Computed values

compound & symmetry & system & method & remark & calculated band gap E$_g$ [eV] & experiment \\
\hline
TaCl4 & C2/m & - & vdW-DF2 & - & 1.12 & - \\
NaBaP3O9 & P212121 & on the r2SCAN structure & r2SCAN0 & - & 8.62 & - \\
ZnB12O14(OH)10 & P21/c & on the r2SCAN+rVV10 structure & G0W0@PBE & - & 9.25 & - \\
Zn2GeO4 & R-3 & on the r2SCAN structure & r2SCAN with spin-orbit coupling & - & 2.73 & band gap 4.68 eV \\
defect chalcopyrite zinc thiogallate & - & on the r2SCAN structure & r2SCANh & - & 3.57 & - \\
monoclinic hafnium oxide & - & on the r2SCAN structure & QSGW & - & 7.41 & band gap 5.9 eV \\
wakefieldite (cerium vanadate) & - & - & BEEF-vdW & - & 0.13 & band gap 1.8 eV (powder, diffuse reflectance) \\
ZrGeTe$_4$ & Cmc2$_1$, no. 36 & on the r2SCAN+rVV10 structure & LC-ωPBE & - & 4.69 & band gap 0.5 eV (photoresponse onset) \\
Pb$_2$NbO$_8$Se$_2$Cl & P2$_1$, no. 4 & on the r2SCAN structure & DD-r2SCANH with spin-orbit coupling & - & 4.47 & Pb2NbO8Se2Cl (monoclinic): band gap 3.67 eV \\
scheelite-type lead tungstate & - & - & PBE+D3 & D3 may have made this false & 3.31 & optical gap 4.3 eV (exciton peak from polarized reflectivity) \\
Hg$_6$Cs$_2$S$_7$ & P4$_2$nm, no. 102 & on the r2SCAN+rVV10 structure & G0W0@PBE & - & 1.46 & band gap 1.63 eV (single crystal, direct, undoped) \\
Al$_4$BaSe$_7$ & Pc, no. 7 & - & SCAN & - & 2.94 & - \\
TlInP2Se6 & P-1 & on the r2SCAN+rVV10 structure & r2SCAN0 & - & 3.03 & - \\
bismuth tellurochloride (BiTeCl) & P6$_3$mc, no. 186 & on the r2SCAN+rVV10 structure & r2SCAN0 & - & 2.60 & band gap 0.7 eV (polar hexagonal layered, optical spectroscopy) \\
Ca2Ta2O7 & C2 & - & B3LYP & - & 5.15 & - \\
zinc-blende InP & F-43m & on the r2SCAN+rVV10 structure & G0W0@r2SCAN & - & 1.45 & band gap 1.35 eV (cubic (-43m)) \\